{"compound": "ZnRu6Fe", "space_group": "P4/mmm, No. 123", "method": "r2SCAN", "DOS near EF (about ±0.2 eV) [states/eV per atom]": 1.164}
{"compound": "Ga2Au2Sn", "space_group": "P3m1", "method": "OFR2", "DOS near EF (about ±0.2 eV) [states/eV per atom]": 0.430}
{"compound": "Mo2NbS3Se3", "space_group": "P3m1, No. 156", "method": "LDA", "DOS near EF (about ±0.2 eV) [states/eV per atom]": 0.313}
{"compound": "Cu2Li2MoO4", "space_group": "C2/m", "method": "r2SCAN", "remark": "doubtful", "DOS near EF (about ±0.2 eV) [states/eV per atom]": 0.248}
{"compound": "Al4In3LiCa2", "space_group": "P-4m2, No. 115", "method": "HSE06", "remark": "doubtful", "DOS near EF (about ±0.2 eV) [states/eV per atom]": 0.179}
{"compound": "Ni2Pd3RuSi3", "space_group": "Amm2, No. 38", "method": "BEEF-vdW", "DOS near EF (about ±0.2 eV) [states/eV per atom]": 0.509}
{"compound": "CdI2-type HfTe2", "system": "applied [1-100]–[11-20] shear of +2.25%", "method": "r²SCAN+D3(BJ)", "DOS near EF (about ±0.2 eV) [states/eV per atom]": 0.164, "mean carrier speed at the Fermi energy [10⁵ m/s]": 3.730, "energy difference ΔE with respect to the unstrained lattice [meV/atom]": 1.619, "σ_shear [GPa]": 0.757}
{"compound": "Hf2Ti2Al3", "space_group": "P6/mmm", "system": "+1.5% uniaxial strain along [1-100]", "method": "r2SCAN", "DOS near EF (about ±0.2 eV) [states/eV per atom]": 0.435, "energy difference ΔE with respect to the unstrained lattice [meV/atom]": 2.657, "uniaxial normal stress (compression negative) [GPa]": 3.401}
{"compound": "AlPtTa6", "space_group": "Pm-3, No. 200", "system": "same cell size and shape as V6PtAl", "method": "LDA", "DOS near EF (about ±0.2 eV) [states/eV per atom]": 1.103}
{"compound": "Ni2ZrSi2", "space_group": "I4/mmm, No. 139", "system": "+2% biaxial (100) strain at constant perpendicular cell length", "method": "LDA", "DOS near EF (about ±0.2 eV) [states/eV per atom]": 0.607}
{"compound": "CrB-type YSi", "method": "r2SCAN", "DOS near EF (about ±0.2 eV) [states/eV per atom]": 0.480, "mean carrier speed at the Fermi energy [10⁵ m/s]": 4.734}
{"compound": "TiB2", "space_group": "P6/mmm, No. 191", "system": "same cell size and shape as CrB2", "method": "HSE06", "DOS near EF (about ±0.2 eV) [states/eV per atom]": 0.098, "GH [GPa]": 325.8, "aggregate Young's modulus Y (VRH) [GPa]": 737.9, "C11 [GPa]": 814.3, "C12 [GPa]": 88.39, "C13 [GPa]": 154.4, "experimental value": "unstrained TiB2 (P6/mmm): shear modulus = 237 GPa (ceramic), Young's modulus = 565 GPa (polycrystal, 293 K, evaluated trend of published measurements), C11 = 690 GPa (single crystal), C12 = 48 GPa (single crystal, dynamic resonance); unstrained TiB2 (hexagonal, P6/mmm): C13 = 99 GPa"}
{"compound": "FeMnGe2", "space_group": "P4/mmm, No. 123", "system": "-0.75% isotropic strain within the (100) plane", "method": "PBEsol", "DOS near EF (about ±0.2 eV) [states/eV per atom]": 0.720, "mean carrier speed at the Fermi energy [10⁵ m/s]": 3.107, "spin polarization near the Fermi level [%]": -38.28, "maximum local spin moment [μB]": 0.743, "energy difference ΔE with respect to the unstrained lattice [meV/atom]": 1.468, "average in-plane stress (σxx + σyy)/2 (tensile > 0) [GPa]": -2.605}
{"compound": "AuInAs2", "space_group": "C2/m, No. 12", "system": "+1.6% isotropic strain within the (001) plane", "method": "PBEsol", "DOS near EF (about ±0.2 eV) [states/eV per atom]": 0.249, "mean carrier speed at the Fermi energy [10⁵ m/s]": 8.959, "energy difference ΔE with respect to the unstrained lattice [meV/atom]": 3.976, "average in-plane stress (σxx + σyy)/2 (tensile > 0) [GPa]": 1.893}
{"compound": "CoInF6", "space_group": "R-3, No. 148", "method": "r2SCAN", "remark": "doubtful: the average over energy may be far from the value at the Fermi level itself, and can even change the other way", "DOS near EF (about ±0.2 eV) [states/eV per atom]": 0.652}
{"compound": "V3Co", "space_group": "Pm-3n", "system": "+2% biaxial strain in the (110) plane", "method": "PBEsol", "DOS near EF (about ±0.2 eV) [states/eV per atom]": 0.806, "energy difference ΔE with respect to the unstrained lattice [meV/atom]": 11.85, "average in-plane stress (σxx + σyy)/2 (tensile > 0) [GPa]": 7.596}
{"compound": "tetragonal Mo2B", "method": "rSCAN", "DOS near EF (about ±0.2 eV) [states/eV per atom]": 0.642}
{"compound": "Rh4TiMg3", "space_group": "P4/mmm, No. 123", "method": "PBEsol", "DOS near EF (about ±0.2 eV) [states/eV per atom]": 0.385, "GH [GPa]": 74.94, "aggregate Young's modulus Y (VRH) [GPa]": 192.7, "C11 [GPa]": 260.1, "C12 [GPa]": 95.59, "C13 [GPa]": 106.0}
{"compound": "SnNi6Cr", "space_group": "P4/mmm, No. 123", "method": "r2SCAN", "DOS near EF (about ±0.2 eV) [states/eV per atom]": 0.932, "spin polarization near the Fermi level [%]": 40.29, "maximum local spin moment [μB]": 2.256}
{"compound": "RhNb2Ta3", "space_group": "P4/mmm, No. 123", "system": "+0.75% isotropic strain within the (001) plane", "method": "GAM", "DOS near EF (about ±0.2 eV) [states/eV per atom]": 0.876}
{"compound": "Al2Hf2C3", "space_group": "C2/m, No. 12", "method": "WC", "DOS near EF (about ±0.2 eV) [states/eV per atom]": 0.288}
{"compound": "YAgPb", "space_group": "P63/mmc", "method": "PBEsol", "DOS near EF (about ±0.2 eV) [states/eV per atom]": 0.603, "GH [GPa]": 34.53, "aggregate Young's modulus Y (VRH) [GPa]": 89.18, "C11 [GPa]": 140.6, "C12 [GPa]": 68.45, "C13 [GPa]": 47.15}
{"compound": "Zn2Mg2CaSrGe4", "space_group": "C222, No. 21", "method": "r2SCAN", "remark": "doubtful", "DOS near EF (about ±0.2 eV) [states/eV per atom]": 0.251}
{"compound": "Ni2Pd2CoMn", "space_group": "P2/m, No. 10", "system": "-1.5% [010] uniaxial strain", "method": "r2SCAN", "DOS near EF (about ±0.2 eV) [states/eV per atom]": 0.616, "spin polarization near the Fermi level [%]": -51.59, "maximum local spin moment [μB]": 3.734, "energy difference ΔE with respect to the unstrained lattice [meV/atom]": 1.476, "uniaxial normal stress (compression negative) [GPa]": -2.749}
{"compound": "Al4Cu2Rh", "space_group": "Cmmm, No. 65", "system": "+1% isotropic strain within the (001) plane", "method": "r2SCAN", "DOS near EF (about ±0.2 eV) [states/eV per atom]": 0.228, "average in-plane stress (σxx + σyy)/2 (tensile > 0) [GPa]": 2.768}
{"compound": "Mo2In2C", "space_group": "P63/mmc", "system": "+2% biaxial strain in the (0001) plane, other dimensions held", "method": "PBEsol", "DOS near EF (about ±0.2 eV) [states/eV per atom]": 0.571, "energy difference ΔE with respect to the unstrained lattice [meV/atom]": 12.80, "average in-plane stress (σxx + σyy)/2 (tensile > 0) [GPa]": 6.088}
{"compound": "SnTi4SiC2", "space_group": "P-6m2, No. 187", "system": "+0.5% [11-20] uniaxial strain", "method": "HSE06", "DOS near EF (about ±0.2 eV) [states/eV per atom]": 0.307, "energy difference ΔE with respect to the unstrained lattice [meV/atom]": 0.310, "uniaxial normal stress (compression negative) [GPa]": 1.491}
{"compound": "Ni6CoW", "space_group": "Fmmm, No. 69", "method": "PBEsol", "DOS near EF (about ±0.2 eV) [states/eV per atom]": 1.185, "spin polarization near the Fermi level [%]": -25.68, "maximum local spin moment [μB]": 0.821}
{"compound": "Cr2AsTe6", "space_group": "P-31m", "method": "PBEsol", "DOS near EF (about ±0.2 eV) [states/eV per atom]": 0.549, "spin polarization near the Fermi level [%]": -5.70, "maximum local spin moment [μB]": 2.545, "MAE per atom (> 0 for easy axis) [meV/atom]": -0.178, "magnetocrystalline anisotropy energy density (positive for an easy axis) [MJ/m³]": -1.131, "orbital magnetic moment of the most magnetic element [μB]": 0.012}
{"compound": "VTaSi", "space_group": "P-62m, No. 189", "method": "PBEsol", "DOS near EF (about ±0.2 eV) [states/eV per atom]": 1.121, "spin polarization near the Fermi level [%]": -16.55, "maximum local spin moment [μB]": 0.319}
{"compound": "Nb2N", "space_group": "I4_1/amd, No. 141", "system": "same cell size and shape as Mo2N", "method": "r2SCAN", "DOS near EF (about ±0.2 eV) [states/eV per atom]": 0.398}
{"compound": "AlPtCr", "space_group": "P6_3/mmc, No. 194", "method": "AM05+SOC", "remark": "not the ground state", "DOS near EF (about ±0.2 eV) [states/eV per atom]": 0.660, "maximum local spin moment [μB]": 3.010, "maximum absolute local orbital moment [μB]": 0.028}